Formula	Space group	Case	Functional	Remark	Result	experimental value
SbIn2Bi3	P-6m2, #187	-	DFT (LDA)	doubtful: it includes the strain energy of another functional's geometry	ΔEf 0.13 eV per atom	-
NaBiTi2O6	C2/m	+2% biaxial strain in the (100) plane, other dimensions held	DFT-r2SCAN	-	me* 1.60 m_e	-
SnGe	P63mc, #186	-0.8% uniaxial strain along [11-20]	GFN1-xTB (tight binding)	-	lowest zone-centre optic mode frequency (negative when imaginary) 27.08 cm^-1	-
Na4Ag4Se2TeS	I4mm, #107	+1.6% uniaxial strain along [100], other dimensions held	DFT (LDA)	-	average nearest-neighbor distance 2.775 Å; min. Ag–1NN distance 2.649 Å; maximum distance from Ag to its first-shell neighbors 3.278 Å	-
spinel hafnium(IV) nitride	-	-	DFT-PBEsol	doubtful	low-frequency dielectric constant 57.7	Hf3N4 (amorphous): static permittivity 30 (film, grown by atomic layer deposition)
HfSnSe2Te2	P2/m	-	DFT-r2SCAN	doubtful: it includes the strain energy of another functional's geometry	ΔEf -0.72 eV per atom	-
MoVSe4	P-6m2, #187	on the lattice of MoVS4	DFT-r2SCAN	-	total magnetic moment per atom 0.14 μB per atom	-
GeZnTe2	I4/mcm, #140	-	LDA (VWN)	-	D(E) averaged from about 0.2 eV below to about 0.2 eV above EF 0.400 states/eV per atom	-
Cu3PS2Se2	C2, #5	+2.25% shear strain between [100] and [010]	DFT-PBEsol	-	calculated band gap 0.38 eV	-
Al4S3Se3	P2/m	-0.75% uniaxial strain along [100]	PBEsol+D3(BJ)	doubtful	reciprocal of the direction-averaged inverse hole effective mass 0.585 m_e	-
Ag6TiV2F18	P1, #1	-	DFT-r2SCAN	-	calculated band gap on the k-point mesh, which may exceed the true gap (0 if below 0.1 eV) 0.71 eV	-
face-centered tetragonal indium	-	-	DFT-PBEsol	-	D(E) averaged from about 0.2 eV below to about 0.2 eV above EF 0.451 states/eV per atom; average vF 15.25 10⁵ m/s; Hill shear modulus 4.38 GPa; E_VRH 12.73 GPa; C11 49.66 GPa; C12 40.10 GPa	shear modulus 3.73 GPa (face-centred tetragonal), Young's modulus 10.6 GPa (body-centred tetragonal, 293 K), C11 44.5 GPa (single crystal, 293 K), C12 40 GPa (single crystal)
BaCaAl7Ga	P2, #3	+1% biaxial strain in the (010) plane	SevenNet-l3i5 (machine-learned potential)	-	atomic volume 22.7 Å³ per atom	-
BaFCl	F-43m, #216	-	HSE06@PBE	-	calculated direct band gap 7.981 eV	-
CsRbSnF6	P-3m1	P-3m1 order with 0% unlike pairs	DFT (LDA)	-	ΔEf -2.91 eV per atom	-
1T-platinum diselenide	-	at 2 GPa	PBE+D3(BJ)	-	length of lattice vector a 3.759 Å; cell length c 4.704 Å; density 10.19 g cm⁻³; average nearest-neighbor distance 2.518 Å	PtSe2 (1T, P-3m1) at ambient pressure: a = 3.728, c = 5.081 Å; PtSe2 (P-3m1) at ambient pressure: density 9.53 g/cm³